Calculated properties

AcBr₃ (actinium bromide) (space group P6₃/m, hexagonal); r2SCAN+D4; mean atomic volume: 33.3 Å3/atom [experimental value: volume = 33.06 Å³/atom (diffraction)]